First-principles data

At the r2SCAN level, AgCu2S2O10 (space group C2/m) (at 2.5 GPa) (remark: doubtful: a label or description may not fit the structure that was computed) shows a largest Ag–ligand distance in the first coordination shell of 2.196 Å.

According to LDA, MgTe (space group F-43m) has a theoretical lowest direct bandgap of 2.181 eV. In the lab, it shows a band gap of 3.6 eV.

According to rMS-RPBEl, CsCl-type yttrium antimonide (space group Pm3̄m) has a heat of formation of -0.9 eV/atom. As measured, YSb (NaCl type, Fm-3m) has a formation enthalpy of -50 kcal/mol.

According to PBEsol, GaIn3N2Sb2 (space group Pm) (-1.2% uniaxial strain along [001]) has a cell volume per atom of 21 Å³/atom.

According to MACE-MPA-0 (machine-learned potential), Al₃NiTi₂ (space group R3̄m) (remark: without LO-TO splitting) has a highest phonon wavenumber at q = 0 (without LO–TO splitting) of 446 cm-1.

At the r2SCAN level, Ca₃LuNP₂ (space group Immm) shows a bulk modulus K of 75 GPa.

At the rSCAN level, post-aragonite calcium carbonate (2 GPa) (remark: doubtful) shows a hole conductivity effective mass (directional harmonic mean) of 1.391 mₑ.

At the HSE06 level, Ca4RhAg3 (space group R-3m) shows a theoretical band gap of 0.0 eV.

At the PBEsol level, Be₆HgTe₇ (space group I4̄m2) shows a cell volume per atom of 24 Å³/atom.

At the MACE-MPA-0 (machine-learned potential) level, Au₂Cu₄Pt (space group Cmmm) shows a cell volume per atom of 15 Å³/atom.

According to WC, CuS (copper monosulfide) (space group F4̄3m) (remark: doubtful: it includes the strain energy of another functional's geometry) has a total energy with respect to the C2/m structure of -58.81 meV per atom.

According to r2SCAN, Ag₃Fe₂IrNi (space group Cm) has a DOS near EF (about ±0.2 eV) of 0.594 states/eV per atom, a spin polarization near the Fermi level of -42.98 % and a maximum spin magnetic moment on a single atom of 3.207 μB.

According to PBEsol+SOC, Mn₂Sc (space group Fd3̄m) (remark: doubtful) has a DOS near EF (about ±0.2 eV) of 1.277 states/eV per atom and a maximum spin magnetic moment on a single atom of 0.187 μB.

According to r2SCAN, Ni₃S₂ (trinickel disulfide) (space group Cmcm) has a theoretical band gap of 0.0 eV. As measured, Ni3S2 (R32) has a band gap of 0 eV (a metal, no gap).

According to BLYP, CoIr₉Ru₂ (space group P4/mmm) (4.5 GPa) has a DOS near EF (about ±0.4 eV) of 1.024 states/eV per atom, a spin polarization near the Fermi level of -0.86 % and a maximum spin magnetic moment on a single atom of 0.538 μB.

According to SOGGA11, FeI₄ (space group I4̄2m) has a DOS near EF (about ±0.2 eV) of 0.828 states/eV per atom, a spin polarization near the Fermi level of 96.72 % and a maximum spin magnetic moment on a single atom of 3.192 μB.

According to PBEsol, Ag2CdGeS2Se2 (space group Fmm2) has a cell volume per atom of 24 Å³/atom.

At the OFR2 level, BaO₈P₂Pb₂ (space group R3m) shows a cell volume per atom of 14 Å³/atom.

At the PBEsol level, AgAl₄Co₂Ni (space group Pmm2) shows a DOS near EF (about ±0.2 eV) of 0.445 states/eV per atom, a Hill shear modulus of 72.21 GPa, an aggregate Young's modulus Y (VRH) of 188.8 GPa, a maximum spin magnetic moment on a single atom of 0.137 μB, a Poisson's ratio νH in the Hill approximation of 0.307 and a longitudinal wave velocity of the polycrystalline aggregate of 6.319 km/s.

According to r2SCAN, Ge3Si (space group P21/m) (-2% biaxial strain in the (001) plane) has a largest Si–ligand distance in the first coordination shell of 2.403 Å and a (001) out-of-plane strain of 0.850 %.

At the r2SCAN level, C₂Lu₃ (space group P3̄m1) (at the lattice parameters of Sc₃C₂) shows a mean nearest-neighbour distance of 2.296 Å and a d_avg (Lu site to first-shell neighbours) of 2.357 Å.

At the r²SCAN+rVV10 level, FeRu₅Si₄ (space group P4/mmm) (remark: not the ground state) shows a heat of formation of -0.6 eV/atom.

According to MACE-MPA-0+D3(BJ) (machine-learned potential), O₄Sb₂Sr₃Te₂ (space group R3̄m) has a lowest optical phonon frequency at Γ (imaginary shown as negative) of -58.23 cm-1.

At the CHGNet 0.3.0+D3(BJ) (machine-learned potential) level, C₄H₄N₂O₃ (space group P1̄) (6 GPa) shows a cell volume per atom of 7 Å³/atom. Experimentally, C4H4N2O3 (P-1) at ambient pressure has a volume of 9.08 Å³/atom (150 K, diffraction).

According to AM05, Al₄CuGe₂Y (space group R3̄m) (remark: doubtful: it includes the strain energy of another functional's geometry) has a heat of formation of -0.3 eV/atom.

According to PBEsol, CuFeNi4 (space group Pmmm) has a heat of formation of 0.0 eV/atom.

At the TASK level, BaMg₂O₈P₂ (space group P3̄) (-3% biaxial (0001) strain at constant perpendicular cell length) shows an electron effective mass of 0.56 mₑ.

According to HSE06, CuGa2SbS2 (space group I-4m2) has a theoretical lowest direct bandgap of 0.360 eV.

According to PBEsol, CaN₄SrTi₂ (space group P4mm) has a theoretical lowest direct bandgap of 0.687 eV.

At the optB88-vdW level, ClCs₂F₅NaV (space group I4mm) shows a net magnetization of 0.2 μB per atom.

At the rVV10 level, CdSnSeTe (space group Amm2) (remark: without LO-TO splitting) shows a highest phonon wavenumber at q = 0 (without LO–TO splitting) of 157 cm-1.

According to PET-MAD-S 1.6 (machine-learned potential), AgLiPb₂S₃ (space group Cm) (at the lattice parameters of NaLiPb₂S₃) has a bulk modulus K of 22 GPa.